GeSi2C2 (R3m, #160), at 3 GPa by DFT-LDA -> density of states N(E) averaged over approximately EF ± 0.2 eV 0.200 states/eV per atom
TaSiC2 (P63mc, #186), (0001)-plane biaxial strain: +2.4% by DFT (PBEsol) -> a 3.282 Å, lattice parameter c 10.78 Å, theoretical density 7.697 g cm⁻³, average nearest-neighbor distance 1.977 Å, distance from silicon to the closest atom in its first coordination shell 1.950 Å, longest Si–neighbour distance in the first coordination sphere 1.955 Å
ordered PtGe0.5Si0.5 (Pmc21, #26), uniaxial ε_[100] = +1.6%, ε⊥ = 0 by WC -> calculated band gap 0.0 eV
VWN2 (R-3m, #166), in the ZrWN2 lattice by r2SCAN meta-GGA -> calculated band gap 0.0 eV
CdSn3S4 (P4mm), at 6 GPa by rev-vdW-DF2 -> theoretical density 6.059 g cm⁻³, average nearest-neighbor distance 2.715 Å, distance from cadmium to the closest atom in its first coordination shell 2.764 Å, longest Cd–neighbour distance in the first coordination sphere 2.764 Å, volume change -17.47 %
fluorite-type tin dioxide by DFT (PBE) -> single-crystal elastic constant C44 8.43 GPa, polycrystalline Poisson's ratio ν (Hill average) 0.367 [measured: SnO2 (P42/mnm): Poisson's ratio 0.29 (298 K)]
NbTi3O8 (C222, #21) by DFT (PBE) -> net magnetization 0.0 μ_B/atom
PtPdGeSi (Pmn21), +2% uniaxial strain along [001] by DFT (PBE) -> volume 16 Å³/atom
Pt5SSe6Te3 (P3m1, #156), +1% biaxial strain in (0001), no Poisson relaxation by rev-vdW-DF2 -> density of states N(E) averaged over approximately EF ± 0.4 eV 0.364 states/eV per atom, strain energy Es 2.825 meV/atom, mean biaxial stress (tension positive) 2.127 GPa
Fe2Co3Ni3 (P-4m2) by DFT-LDA -> net magnetization 1.4 μ_B/atom
RuRh (P2/m, #10), (010)-plane biaxial strain: +0.75% by DFT (PBE) -> density of states at the Fermi energy 1.121 states/eV per atom, strain energy Es 2.765 meV/atom, mean biaxial stress (tension positive) 4.183 GPa
Ti2SiTe6 (C2/m, #12) by PBE+D3(BJ) -> calculated band gap 0.0 eV
ordered InAs0.8Sb0.2 (I-4m2, #119), +2.25% shear deformation between [100] and [001] by DFT (PBEsol) -> average nearest-neighbor distance 2.655 Å, distance from antimony to the closest atom in its first coordination shell 2.767 Å, longest Sb–neighbour distance in the first coordination sphere 2.788 Å
α-aluminum fluoride by HSE06@PBE -> calculated minimum direct band gap 9.924 eV [measured: band gap 11.0 eV (approximate value)]
Pb3Hg2ZnTe6 (P3m1) by HSE06 hybrid DFT -> calculated minimum direct band gap 0.826 eV
pyrochlore SbAgO3 by MACE-MPA-0 (machine-learned potential) -> E_form -1.2 eV atom⁻¹
Pb2HfZrO6 (Pmm2, #25), in the Pb2HfTiO6 lattice by DFT (PBE) (remark: doubtful) -> hole conductivity effective mass (directional harmonic mean) 0.512 m₀
NbMoN2 (P-3m1, #164), in the VMoN2 lattice by DFT (PBE) -> density of states N(E) averaged over approximately EF ± 0.4 eV 0.369 states/eV per atom
NbTi2O6 (P-3m1, #164) by DFT (PBE) -> density of states N(E) averaged over approximately EF ± 0.2 eV 0.589 states/eV per atom, spin polarization P close to the Fermi level 93.22 %, largest local spin magnetic moment μ_spin 0.264 Bohr magnetons
HfMoO5 (Pm, #6), -1.5% uniaxial strain parallel to [100] by DFT (PBE) -> volume 14 Å³/atom
pyrochlore Lu2Zr2O7 (Fd-3m) by r2SCAN0 -> calculated band gap 4.9 eV
MgBi2TiO6 (R-3, #148), (0001)-plane biaxial strain: -3% by vdW-DF -> strain energy Es 19.80 meV/atom, mean biaxial stress (tension positive) -8.542 GPa
Ag (silver) (Fm-3m, #225) by SCAN -> volume 17 Å³/atom [measured: volume 16.87 Å³/atom (diffraction)]
PtPdSi (P-62m, #189) by DFT (PBE) (remark: without LO-TO splitting) -> ω_max(Γ) 370 cm-1